Calculated properties

Q: What does TPSS give for CuMnO2 in P-1?
A: The max. atomic spin moment ms is 3.495 μB.
In the lab, it shows an ordered moment of 3.03 μB (triclinic low-temperature crednerite (C-1 setting), for Mn, 4 K, neutron powder diffraction).

Task: estimate the r2SCAN result for LiFeNO4 in P212121.
Answer: max. atomic spin moment ms 3.620 μB

Q: What does PBEsol give for GdPtBi in P42/mmc?
A: The max. atomic spin moment ms is 6.820 μB.
Measurements on GdPtBi (half-Heusler (MgAgAs type), F-43m) find an ordered moment of 7.6 μB (for Gd, 0 K, neutron powder diffraction).

Task: estimate the PBE+U result for CuV2As2O10 in P21/c.
Answer: max. atomic spin moment ms 1.060 μB

Task: estimate the r2SCAN result for VCr2GaO6 in C2.
Answer: max. atomic spin moment ms 2.890 μB

Q: What does PBE give for La3Ni2Ga9 in Immm?
A: The max. atomic spin moment ms is 0.000 μB.

Q: What does r2SCAN give for Sr3VO5 in I4/mcm?
A: The max. atomic spin moment ms is 0.930 μB.

Task: estimate the PBEsol result for spinel FeCr2O4 (+2% biaxial strain in the (001) plane, other dimensions held).
Answer: max. atomic spin moment ms 3.086 μB, strain energy 10.55 meV per atom and avg. in-plane stress (+ = tension) 7.926 GPa

Task: estimate the PBE+U result for K3VF8 in Cmcm.
Answer: max. atomic spin moment ms 0.000 μB

Q: What does LDA give for NaCrSe2 in R-3m?
A: The max. atomic spin moment ms is 2.952 μB.
Measurements on it find an ordered moment of 2.3 μB (for Cr, neutron diffraction).

Q: What does rVV10 give for FePS3 in C2/m (+2.25% biaxial strain in the (001) plane)?
A: The max. atomic spin moment ms is 3.363 μB, the strain energy is 8.556 meV per atom and the avg. in-plane stress (+ = tension) is 2.988 GPa.
In experiments on unstrained FePS3 (monoclinic layered, C2/m), the ordered moment is 4.52 μB (single crystal, for Fe, 2 K, single-crystal neutron diffraction).

Q: What does PBEsol give for MnCr2O4 in I41md?
A: The max. atomic spin moment ms is 4.198 μB.

Task: estimate the revPBE result for CsCl-type CuZr (remark: doubtful).
Answer: max. atomic spin moment ms 0.201 μB

Q: What does r2SCAN give for LiNiVO4 in Imma?
A: The max. atomic spin moment ms is 1.640 μB.

Task: estimate the r2SCAN+D3(BJ)-ATM result for Mg5CuO6 in Cm.
Answer: max. atomic spin moment ms 0.670 μB

Task: estimate the r2SCAN result for CdFeSSe in Cm.
Answer: max. atomic spin moment ms 3.282 μB